Calculated properties

Ni5Pd3Ag2 [C2] by EAM (force field) → arithmetic mean of the Voigt and Reuss shear moduli 38.55 GPa, E_VRH 106.0 GPa, highest Γ-point phonon frequency of the simulation cell 240.6 cm⁻¹, ΔH_mix relative to Pd4Ag (Immm) and Ni4Ag (Immm) 36.82 meV atom⁻¹, Poisson's ratio (Voigt–Reuss–Hill average) 0.375, longitudinal acoustic velocity (polycrystalline average) 4.381 km s⁻¹
Ti3TaRu4 [P4/mmm] by PET-OMat-S (machine-learned potential) → arithmetic mean of the Voigt and Reuss shear moduli 96.45 GPa, E_VRH 251.7 GPa, elastic stiffness constant C11 361.0 GPa, elastic stiffness constant C12 126.8 GPa, elastic stiffness constant C13 149.6 GPa, elastic stiffness constant C33 361.9 GPa
NaLiGeF6 [P312] by PBEsol → arithmetic mean of the Voigt and Reuss shear moduli 18.77 GPa, E_VRH 47.53 GPa, elastic stiffness constant C11 72.88 GPa, elastic stiffness constant C12 27.63 GPa, elastic stiffness constant C13 18.36 GPa
BeTe [F-43m] by LDA → arithmetic mean of the Voigt and Reuss shear moduli 43.53 GPa, E_VRH 106.7 GPa, elastic stiffness constant C11 107.2 GPa, elastic stiffness constant C12 43.35 GPa, elastic stiffness constant C44 53.58 GPa [expt.: BeTe (F-43m): C11 89 GPa (film, Raman frequencies of folded acoustic phonons)]
Hf6Nb2MoIn3 [Cmmm] by PET-OMat-S (machine-learned potential) → arithmetic mean of the Voigt and Reuss shear moduli 47.92 GPa, E_VRH 125.7 GPa, Poisson's ratio (Voigt–Reuss–Hill average) 0.311, longitudinal acoustic velocity (polycrystalline average) 3.934 km s⁻¹, aggregate shear-wave velocity VS 2.061 km s⁻¹, Debye temperature from elastic constants 249.5 K
In3P2As [P63mc] by PBEsol → arithmetic mean of the Voigt and Reuss shear moduli 29.76 GPa, E_VRH 77.10 GPa, elastic stiffness constant C11 105.9 GPa, elastic stiffness constant C12 46.21 GPa, elastic stiffness constant C13 34.26 GPa
CuAgCdGeS3Se [P1] by PET-OMat-S (machine-learned potential) → arithmetic mean of the Voigt and Reuss shear moduli 20.70 GPa, E_VRH 55.51 GPa, highest Γ-point phonon frequency of the simulation cell 336.1 cm⁻¹, ΔH_mix relative to Ag2CdGeS3Se (Cm) and Cu2CdGeS3Se (Cm) 1.875 meV atom⁻¹, Poisson's ratio (Voigt–Reuss–Hill average) 0.341, longitudinal acoustic velocity (polycrystalline average) 4.199 km s⁻¹
V2Al [Cmcm] by PET-MAD-S 1.6 (machine-learned potential) → arithmetic mean of the Voigt and Reuss shear moduli 56.04 GPa, E_VRH 148.2 GPa, Poisson's ratio (Voigt–Reuss–Hill average) 0.323, longitudinal acoustic velocity (polycrystalline average) 6.436 km s⁻¹, aggregate shear-wave velocity VS 3.293 km s⁻¹, Debye temperature from elastic constants 457.8 K
CuHg2AlSe3S [Cm] by PET-OMAD-S (machine-learned potential) → arithmetic mean of the Voigt and Reuss shear moduli 19.38 GPa, E_VRH 52.54 GPa, highest Γ-point phonon frequency of the simulation cell 386.8 cm⁻¹, ΔH_mix relative to CuHg2AlS4 (I-42m) and CuHg2AlSe4 (I-42m) 2.266 meV atom⁻¹, Poisson's ratio (Voigt–Reuss–Hill average) 0.355, longitudinal acoustic velocity (polycrystalline average) 3.614 km s⁻¹
Ti3NbRu4 [Pmmm] by PET-MAD-S 1.6 (machine-learned potential) → arithmetic mean of the Voigt and Reuss shear moduli 93.27 GPa, E_VRH 234.8 GPa, Poisson's ratio (Voigt–Reuss–Hill average) 0.259, longitudinal acoustic velocity (polycrystalline average) 5.679 km s⁻¹, aggregate shear-wave velocity VS 3.240 km s⁻¹, Debye temperature from elastic constants 435.0 K
palladium monosulfide [P42/mmc] by r²SCAN → arithmetic mean of the Voigt and Reuss shear moduli 21.49 GPa, E_VRH 60.56 GPa, elastic stiffness constant C11 159.3 GPa, elastic stiffness constant C12 48.03 GPa, elastic stiffness constant C13 102.6 GPa, elastic stiffness constant C33 246.8 GPa
Cd5S3Te2 [I-4m2] by Stillinger-Weber (force field) → arithmetic mean of the Voigt and Reuss shear moduli 28.06 GPa, E_VRH 71.16 GPa, elastic stiffness constant C11 84.43 GPa, elastic stiffness constant C12 27.95 GPa, elastic stiffness constant C13 37.76 GPa, elastic stiffness constant C33 85.52 GPa
magnesium gallium oxide [Cmcm] by PBEsol → arithmetic mean of the Voigt and Reuss shear moduli 89.07 GPa, E_VRH 231.1 GPa, highest Γ-point phonon frequency of the simulation cell 695.9 cm⁻¹, Poisson's ratio (Voigt–Reuss–Hill average) 0.297, longitudinal acoustic velocity (polycrystalline average) 7.344 km s⁻¹, aggregate shear-wave velocity VS 3.943 km s⁻¹
CdSbP [C2] by PBEsol → arithmetic mean of the Voigt and Reuss shear moduli 20.19 GPa, E_VRH 51.78 GPa, Poisson's ratio (Voigt–Reuss–Hill average) 0.283, longitudinal acoustic velocity (polycrystalline average) 3.417 km s⁻¹, aggregate shear-wave velocity VS 1.881 km s⁻¹, Debye temperature from elastic constants 211.4 K
Ti4Cu [I4/mmm] by SevenNet-l3i5 (machine-learned potential) → arithmetic mean of the Voigt and Reuss shear moduli 20.00 GPa, E_VRH 56.73 GPa, elastic stiffness constant C11 137.9 GPa, elastic stiffness constant C12 97.78 GPa, elastic stiffness constant C13 111.8 GPa, elastic stiffness constant C33 124.0 GPa
MnZnP2O7 [C2] by PBEsol → arithmetic mean of the Voigt and Reuss shear moduli 43.94 GPa, E_VRH 118.4 GPa, largest atomic spin magnetic moment 4.280 μ_B, Poisson's ratio (Voigt–Reuss–Hill average) 0.347, longitudinal acoustic velocity (polycrystalline average) 6.828 km s⁻¹, aggregate shear-wave velocity VS 3.302 km s⁻¹